{"formula": "SnAl2GaLa2", "sg": "Amm2", "xc": "HISS", "volume [Å³ per atom]": 26}
{"formula": "Cu3Au-type InPt3", "xc": "hybrid DFT (HSE06)", "volume [Å³ per atom]": 16, "lab value": "volume = 15.86 Å³/atom (diffraction)"}
{"formula": "Cu7Pd", "sg": "Fm-3m", "xc": "DFT (LDA)", "volume [Å³ per atom]": 11}
{"formula": "φ-In2Ag", "case": "-3% biaxial strain parallel to (110)", "xc": "r2SCAN+D4+SOC", "volume [Å³ per atom]": 22, "lab value": "unstrained In2Ag (I4/mcm): volume = 22.17 Å³/atom (diffraction)"}
{"formula": "ZnCdTl2F6", "sg": "P4/mmm", "case": "at 4 GPa", "xc": "DFT (r2SCAN)", "volume [Å³ per atom]": 15}
{"formula": "PdCuAs", "sg": "F-43m", "xc": "r2SCAN+rVV10", "volume [Å³ per atom]": 16}
{"formula": "RhIr6Ti", "sg": "Fm-3m", "xc": "revTPSS", "volume [Å³ per atom]": 14}
{"formula": "Al2Ga3BAs6", "sg": "P3m1", "xc": "DFT (r2SCAN)", "volume [Å³ per atom]": 21}
{"formula": "NiIrZrSi2", "sg": "I-4m2", "xc": "hybrid DFT (HSE06)", "volume [Å³ per atom]": 14}
{"formula": "magnesium carbodiimide", "sg": "R-3m", "case": "-3% axial strain in the [11-20] direction", "xc": "DFT (r2SCAN)", "volume [Å³ per atom]": 11}
{"formula": "Mo2VNb", "sg": "Fm-3m", "xc": "mBEEF", "volume [Å³ per atom]": 15}
{"formula": "diantimony tritelluride", "sg": "P21/m", "xc": "DFT (r2SCAN)", "volume [Å³ per atom]": 36, "lab value": "Sb2Te3 (R-3m): volume = 31.24 Å³/atom (diffraction)"}
{"formula": "Al6Pt3NbTa2", "sg": "Cmmm", "xc": "DFT (r2SCAN)", "volume [Å³ per atom]": 15}
{"formula": "CdPb2O2I2", "sg": "C2/m", "xc": "DFT (LDA)", "volume [Å³ per atom]": 24}
{"formula": "Ca3BaS4", "sg": "P4/mmm", "case": "at 2 GPa", "xc": "DFT (r2SCAN)", "volume [Å³ per atom]": 25}
{"formula": "GaCo2Ge", "sg": "Fm-3m", "case": "+3% biaxial strain parallel to (001)", "xc": "TM", "volume [Å³ per atom]": 12}